Computed values

When Ta$_6$C$_5$ [C2/m, #12] is calculated with r2SCAN meta-GGA, the lowest optical phonon at the zone centre (negative if imaginary) is 113.4 cm⁻¹.
When PtTe [R$\bar{3}$m, #166] ((0001) biaxial strain, ε$_∥$ = +1.6%, ε$_⊥$ = 0) is calculated with rVV10 (remark: without LO-TO splitting), the highest zone-center phonon frequency is 154 cm⁻¹. In the lab, PtTe (R-3m) shows a highest zone-centre phonon of 185.1 cm⁻¹ (film, Raman).
We ran HSE12 on β-PbO [Pbcm] (+1% biaxial strain in the (100) plane, other dimensions held) and found that its calculated band gap is 3.26 eV. Experiment gives unstrained PbO (massicot, Pbcm) a band gap of 2.8 eV.
We ran HSE06 hybrid DFT on TaW$_4$Nb [P$\bar{3}$m1, #164] and found that its volume is 16.4 Å³ per atom.
We ran r2SCAN meta-GGA on MgSe (magnesium selenide) [R3m, #160] (+1.6% [1$\bar{1}$00] uniaxial strain, lateral dimensions fixed) and found that its mean distance to the nearest neighbour is 2.583 Å, its shortest distance from Se to its first shell of neighbours is 2.582 Å and its longest distance from Se to its first shell of neighbours is 2.593 Å.
When Cd$_2$P$_2$O$_7$ (cadmium pyrophosphate) [C2/m, #12] (constrained to the Co$_2$P$_2$O$_7$ lattice) is calculated with GGA-PBEsol (remark: without LO-TO splitting), the highest zone-center phonon frequency is 1211 cm⁻¹.
We ran MACE-MPA-0 (machine-learned potential) on Ti3Ir2NiAl3 [P-62m] (+1.5% biaxial strain in the (0001) plane) (remark: without LO-TO splitting) and found that its highest zone-center phonon frequency is 285 cm⁻¹.
When InPtPd$_2$ [P4/mmm, #123] is calculated with r2SCAN meta-GGA, the resistivity times mean free path, ρλ (in the basal plane) is 11.40 10⁻¹⁶ Ω m² and the resistivity times mean free path, ρλ (along c) is 8.683 10⁻¹⁶ Ω m².
When RbKSe$_6$At$_2$ [R3, #146] is calculated with r2SCAN meta-GGA, the formation energy is -0.42 eV per atom.
We ran HISS on SnPbTe$_2$ [R$\bar{3}$m, #166] and found that its calculated smallest direct gap is 0.812 eV.
When InSbTe$_3$ [R3m, #160] ([1$\bar{1}$00], [0001] shear strain component = +3%) is calculated with r2SCAN+D3(BJ), the energy relative to the unstrained cell is 0.465 meV/atom and the shear stress is 0.149 GPa.
We ran PBEsol+D3(BJ) on La2Al2S [C2/m] and found that its calculated band gap is 0.00 eV.
We ran vdW-DF3-opt2 on Zr$_2$TiNbN$_4$ [P3m1, #156] and found that its volume is 11.0 Å³ per atom.
We ran SG4 on GeSe$_2$ (germanium diselenide) [Pbcn, #60] (remark: doubtful: it relaxed to a cell whose proportions differ from the given one's by over 8%) and found that its density of states within about 0.4 eV of the Fermi level is 0.193 states/eV per atom.
When ZnMoO$_4$ (zinc molybdate) [I4$_1$/a, #88] is calculated with r2SCAN+rVV10 (remark: without LO-TO splitting), the highest zone-center phonon frequency is 868 cm⁻¹. Experiment gives ZnMoO4 (P2/c) a highest zone-centre phonon of 878 cm⁻¹ (powder, FT-Raman).
When Ta$_4$AuSiC$_2$ [P$\bar{6}$m2, #187] is calculated with r2SCAN meta-GGA, the resistivity from phonons at 300 K (in the basal plane) is 33.71 μΩ cm, the resistivity from phonons at 300 K (along c) is 66.60 μΩ cm, the electron-phonon coupling constant λ is 0.508 and the electrons' mean free path at 300 K is 5.089 nm.